Calculated properties

In experiments on YP (Fm-3m), the volume is 22.57 Å³/atom (diffraction).
Q: What does HSE06 give for YP [No. 225]?
A: The mean atomic volume is 23 Å³/atom.

Q: What does r2SCAN+SOC give for MgCd2Sc6Pb3 [C2/m]?
A: The mean atomic volume is 23 Å³/atom.

Task: estimate the PBEsol result for HgPb₄Se₄Te [No. 107].
Answer: mean atomic volume 29 Å³/atom

Q: What does EAM (force field) give for Mg₂NiAl [No. 194] (ε_[11̄00] = -0.75%, uniaxial)?
A: The mean atomic volume is 19 Å³/atom.

When SrSi2 (P4332) is measured, the volume is 23.26 Å³/atom (diffraction).
Task: estimate the WC result for cubic SrSi₂.
Answer: mean atomic volume 23 Å³/atom

Q: What does PET-OMat-S (machine-learned potential) give for Hf₄FeCuP₂ [No. 6] (ε_[001] = +3%, uniaxial)?
A: The mean atomic volume is 17 Å³/atom.

Task: estimate the WC result for Sr₂BiSbO₄BrCl [No. 6].
Answer: mean atomic volume 22 Å³/atom

Task: estimate the PBEsol result for BaSc₂Te₄O₁₂ [No. 2].
Answer: mean atomic volume 17 Å³/atom

Task: estimate the PBEsol result for Pt₂In [No. 194] (ε_biax = +1% in the (0001) plane).
Answer: mean atomic volume 17 Å³/atom

Task: estimate the LDA result for MgV₂O₂F₈ [No. 12].
Answer: mean atomic volume 13 Å³/atom

Q: What does MS1 give for V4Si2CN [P-3m1]?
A: The mean atomic volume is 11 Å³/atom.

In the lab, TiPd3 (Pm-3m) shows a volume of 13.94 Å³/atom (diffraction).
Q: What does HSE06 give for L12 TiPd₃?
A: The mean atomic volume is 15 Å³/atom.

Q: What does rev-vdW-DF2 give for LuAgSi [No. 189]?
A: The mean atomic volume is 19 Å³/atom.

Q: What does r2SCAN+D3(BJ) give for Ni₃GeS₂ [No. 194]?
A: The mean atomic volume is 15 Å³/atom.

Task: estimate the PET-OMat-S (machine-learned potential) result for NbSn [No. 166].
Answer: mean atomic volume 21 Å³/atom

Q: What does r2SCAN+rVV10 give for RhCu₇ [No. 225] (ε_biax = +1% in the (001) plane)?
A: The mean atomic volume is 12 Å³/atom.

Task: estimate the PBEsol result for Si5S6 [C2/m].
Answer: mean atomic volume 17 Å³/atom

Task: estimate the MEAM (force field) result for Co₁₃Fe₃ [No. 38].
Answer: mean atomic volume 11 Å³/atom

Experiment gives MoAs2 (C2) a volume of 16.77 Å³/atom (diffraction).
Task: estimate the r2SCAN-L result for MoAs₂ [No. 36].
Answer: mean atomic volume 17 Å³/atom

Task: estimate the PET-OMat-S+D3(BJ) (machine-learned potential) result for CH₃Cl [No. 36].
Answer: mean atomic volume 12 Å³/atom

Experiment gives CdSe (P63mc) a volume of 28.05 Å³/atom (diffraction).
Q: What does CHGNet 0.3.0 (machine-learned potential) give for sphalerite-type CdSe?
A: The mean atomic volume is 30 Å³/atom.

Task: estimate the r2SCAN result for La₂RhPt₃Si₄ [No. 115].
Answer: mean atomic volume 18 Å³/atom

Task: estimate the PBEsol result for TiTa2Mo5 [I4/mmm] (-1.6% uniaxial strain along [110]).
Answer: mean atomic volume 16 Å³/atom

Task: estimate the MACE-MPA-0 (machine-learned potential) result for Ti4C2SnPb [P2/m].
Answer: mean atomic volume 16 Å³/atom